First-principles data

Task: estimate the HSE06 result for CdHgZn2Te3Se (Pm) (remark: doubtful: it includes the strain energy of another functional's geometry).
Answer: energy of mixing from CdHgZn2Te4 and CdHgZn2Se4 in the Pm structure -2.654 meV/atom

Q: What does r2SCAN give for a F dopant on an O site (next to 1 Cu and 2 W) in monoclinic CuGaW₂O₈ (No. 15) (substituted fraction x = 1/32)?
A: The net spin moment of the cell is 1 μB and the largest spin moment on one atom is 0.387 μB.

Task: estimate the r2SCAN+D3(BJ) result for Sc7BiO4S8 (I4mm).
Answer: volume 17.6 Å³ per atom

Q: What does HISS give for B substituting for C in CaFeCoC2 (I-4m2) (10% B)?
A: The density of states within about 0.4 eV of the Fermi level is 0.185 states/eV per atom.

Q: What does LDA give for tetragonal Ba₃Mg₂ (No. 123) (remark: doubtful: it includes the strain energy of another functional's geometry)?
A: The energy of formation is 0.01 eV per atom.

Task: estimate the HSE06 result for the (001) surface of tetragonal dicobalt germanide (Co₂Ge) (No. 129) (11.7 Å thick film) (remark: doubtful).
Answer: work function 4.51 eV

Experiment gives Mo2GaC (P63/mmc) a = 3.01, c = 13.18 Å (powder).
Q: What does r2SCAN give for MAX-phase Mo₂GaC?
A: The lattice constant a is 3.067 Å and the lattice constant c is 13.03 Å.

Q: What does SCAN+rVV10 give for orthorhombic Pd₁₄ZnAs (No. 38)?
A: The density of states within about 0.4 eV of the Fermi level is 1.052 states/eV per atom.

Task: estimate the SevenNet-l3i5 (machine-learned potential) result for monoclinic WIr₃Co₂ (No. 12).
Answer: bulk modulus 281 GPa

Task: estimate the r2SCAN result for the (11-20) surface of dhcp iron monohydride (5.2 Å thick film).
Answer: work function 3.77 eV

Task: estimate the r2SCAN result for the (110) surface of half-Heusler TiNiGe (11.9 Å thick film).
Answer: electron affinity 3.99 eV

Task: estimate the vdW-DF-C09 result for the (100) surface of tetragonal lanthanum cobalt oxyphosphide (LaCoPO) (No. 129) (7.8 Å thick film).
Answer: net moment 0.00 μB per atom

Q: What does PET-MAD-S 1.6 (machine-learned potential) give for Sn substituting for Rh in Nb3Rh (Pm-3n) (1 in 8)?
A: The substitution energy is 0.54 eV.

Task: estimate the PBEsol result for the (100) surface of orthorhombic Pt₂GeSn (No. 59) (6.0 Å thick film).
Answer: density of states within about 0.2 eV of the Fermi level 0.377 states/eV per atom

Q: What does HSE06 give for orthorhombic Zr₂ZnAl (No. 38) (remark: doubtful: it includes the strain energy of another functional's geometry)?
A: The energy of formation is -0.38 eV per atom.

Q: What does r2SCAN give for GdScGe (I4/mmm) (remark: doubtful: it includes the strain energy of another functional's geometry)?
A: The energy of formation is -0.85 eV per atom.

Task: estimate the MACE-MPA-0 (machine-learned potential) result for the (110) surface of tetragonal MnNi₂Al₃ (No. 123) (4.0 Å thick film).
Answer: surface energy 1.70 J/m²

Experimentally, SrO (Fm-3m) has a volume of 17.19 Å³/atom (298 K, diffraction).
Q: What does PET-OMAD-S (machine-learned potential) give for hexagonal strontia (SrO) (No. 194)?
A: The volume is 19.8 Å³ per atom.

Task: estimate the HSE06 result for a neutral Zn-site vacancy in cubic ZrTiZn₄ (No. 216) (calculated in a cell of 24 atoms) (remark: doubtful).
Answer: net spin moment of the cell 10.82 μB

Q: What does PBEsol give for the (11-20) surface of rhombohedral CdZnSe₂ (No. 160) (4.1 Å thick film)?
A: The surface energy is 0.28 J/m².

Q: What does HISS give for a (100) film of GdVO4 (about 7 Å thick, with Se for the outermost O)?
A: The electron affinity is 4.34 eV.

Q: What does OFR2 give for tetragonal Cs₃LaI₆ (No. 84)?
A: The theoretical widest gap near the Fermi level is 3.351 eV and the theoretical gap between filled and empty levels is 3.351 eV.

Task: estimate the PBEsol+D3(BJ) result for an In dopant on a Hg site in tetragonal Li₂HgBr₄ (No. 111) (substituted fraction x = 1/4).
Answer: net spin moment of the cell 0.926 μB and largest spin moment on one atom 0.338 μB

Q: What does PBEsol give for a Sn dopant on a Tl site in rhombohedral Y₃Tl (No. 166) (doped at 1 in 9, biaxially strained by +0.75% in the (111) plane)?
A: The lattice constant a is 6.816 Å, the lattice constant c is 8.241 Å, the mean distance from the doped site to its 12 nearest neighbours is 3.378 Å and the change in volume per atom is -0.122 %.

Q: What does v2-sregTM give for tetragonal CoPt₄Pd (No. 123)?
A: The net moment is 0.55 μB per atom.

Task: estimate the SevenNet-l3i5 (machine-learned potential) result for a Bi dopant on a Se site in monoclinic CsGaSe₂ (No. 15) (substituted fraction x = 1/16).
Answer: substitution energy 2.05 eV

Q: What does HISS give for monoclinic In₅NP₂As₂ (No. 8)?
A: The theoretical band gap is 0.47 eV.

Task: estimate the r2SCAN-L result for rhombohedral Ta₆TiC₇ (No. 166).
Answer: density of states within about 0.4 eV of the Fermi level 0.311 states/eV per atom

Task: estimate the optB86b-vdW result for the (110) surface of tetragonal CrMnAl₂ (No. 99) (4.1 Å thick film).
Answer: net moment 0.12 μB per atom

Task: estimate the HSE06 result for orthorhombic Au₃TaSe₂S₂ (No. 35).
Answer: elastic Debye temperature 170.0 K

Task: estimate the HSE06 result for an Al dopant on a Si site in tetragonal CaRuPtSi₂ (No. 119) (substituted fraction x = 1/10).
Answer: density of states within about 0.4 eV of the Fermi level 0.271 states/eV per atom

Q: What does r2SCAN give for Mo2Rh4CoNi (Ima2)?
A: The density is 11.22 g/cm³, the mean distance to the nearest neighbour is 2.618 Å, the lattice constant a is 8.563 Å, the lattice constant b is 5.376 Å, the lattice constant c is 9.273 Å and the mean distance from Co to its 12 nearest neighbours is 2.656 Å.